First-principles data

When PbSnO3 (P4mm) is calculated with DFT-HSE06, the calculated E$_{g}$ is 2.65 eV. Experimentally, PbSnO3 (Fd-3m) has a band gap of 2.8 eV (powder, UV-vis diffuse reflectance).

When ordered Ge$_{0.9}$Si$_{0.1}$ (#160) (-1.5% isotropic strain within the (10$\bar{1}$0) plane) is calculated with DFT-PBE, the calculated E$_{g}$ is 0.00 eV.